Cd1 Ga1 P1 S1 (R3m) by r2SCAN → ε∞ (r2SCAN) 7.48
hexagonal lanthanum oxysulfide by r2SCAN → ε∞ (r2SCAN) 4.87; vs measured: electronic permittivity = 4.67